As₂Te₃, two-dimensional structure, +2.4% biaxial strain in its plane | r2SCAN meta-GGA | CBM depth below vacuum: 4.52 eV
InSb (P4/nmm) | PBE+D3(BJ) | cell volume per atom: 27.6 A^3/atom; vs experiment: InSb (F-43m): volume = 33.85 Å³/atom (diffraction)
YGa₂Al₃N₆ (Cm) | DFT (PBEsol) (remark: doubtful: it includes the strain energy of another functional's geometry) | formation enthalpy: -1.06 eV per atom
RuIr (P6̄m2), +1% biaxial strain in the (10-10) plane, other dimensions held | DFT (PBE) | DOS within ~0.2 eV of EF: 0.969 states/eV per atom | ⟨vF⟩: 5.181 10⁵ m/s | energy relative to the unstrained structure: 6.772 meV per atom | avg. in-plane stress (+ = tension): 7.668 GPa
InGaO₃ (R3̄), -2% biaxial strain in the (0001) plane | DFT (PBE) | energy relative to the unstrained structure: 10.60 meV per atom | avg. in-plane stress (+ = tension): -7.468 GPa
ordered In₀.₆Al₀.₄As (R3m), +2% biaxial strain in the (0001) plane | r2SCAN meta-GGA | calculated bandgap energy: 0.64 eV
Sr₃ZrTi₂O₉ (P3̄m1), +0.75% biaxial strain in the (11-20) plane | DFT (PBEsol) (remark: doubtful) | orientationally averaged effective hole mass (harmonic average): 1.178 m₀
KLi₂CuO₂ (I4mm) | MACE-MPA-0 (machine-learned potential) | formation enthalpy: -1.40 eV per atom
Th2Zn17-type Th₂Co₁₇, +3% uniaxial strain along [11-20], other dimensions held | DFT (PBEsol) | mean nearest-neighbour distance: 2.421 angstrom | distance from cobalt to the closest atom in its first coordination shell: 2.332 angstrom | longest center-to-vertex distance in the Co coordination polyhedron: 2.950 angstrom
rhombohedral Sb (R3̄m), +2% biaxial strain in the (0001) plane, other dimensions held | DFT (PBEsol) (remark: doubtful) | DOS within ~0.2 eV of EF: 0.077 states/eV per atom
W₂V₂SeTe₇ (P3m1) | DFT (PBEsol) | DOS within ~0.4 eV of EF: 0.335 states/eV per atom | spin polarisation near the Fermi level: -18.28 % | maximum local spin moment: 0.810 μB
Au₂In₃Sb (R3m), -2.25% biaxial strain in the (0001) plane, other dimensions held | PET-OMAD-S (machine-learned potential) | energy relative to the unstrained structure: 12.33 meV per atom | avg. in-plane stress (+ = tension): -3.758 GPa
CuAlSiSe₄ (I4̄), +1.5% biaxial strain in the (001) plane | DFT-LDA | calculated lowest direct bandgap: 1.822 eV
ScIn₂AlO₆ (R3), +2% uniaxial strain along [0001], other dimensions held | DFT (PBEsol) | conduction-band effective mass: 0.32 m₀
AlNO₄ (P3₂21) | HSE06 hybrid DFT | calculated bandgap energy: 7.40 eV
Cu₂V₃BiO₈ (P1̄) | PBE+U | formation enthalpy: -1.83 eV per atom
TiNbWN₃ (Pm) | MACE-MPA-0 (machine-learned potential) | lowest zone-center optical phonon frequency (negative if imaginary): 107.0 cm^-1
PbCaZrHfO6 (F-43m) | SevenNet-0 (machine-learned potential) | formation enthalpy: -2.84 eV per atom
K2MnS2 (Ibam), on the lattice of Rb2MnS2 | r2SCAN meta-GGA | maximum local spin moment: 4.246 μB; vs experiment: unstrained K2MnS2 (orthorhombic K2MnS2 type, Ibam): ordered moment = 2.279 μB (single crystal, for Mn, 4 K, single-crystal neutron diffraction)
AuCu₂ (Fd3̄m) | DFT (PBEsol) | ρ_calc: 13.56 g/cm3 | mean nearest-neighbour distance: 2.551 angstrom | cell parameter a: 6.822 angstrom | ⟨d⟩ from the Au site to its 16 NNs: 2.860 angstrom
ScTaO₄ (P2₁), +3% biaxial strain in the (100) plane | DFT (PBEsol) | calculated bandgap energy: 2.98 eV
ordered Nb₀.₅Ta₀.₅B (P4/mmm) | PET-MAD-S 1.6 (machine-learned potential) | cell volume per atom: 12.3 A^3/atom
YInAlN3 (Imm2) | PET-OMat-S (machine-learned potential) (remark: without LO-TO splitting) | highest-frequency Γ mode without LO–TO splitting: 574 cm^-1
PtS₂, two-dimensional structure | PW91 | calculated bandgap energy: 1.81 eV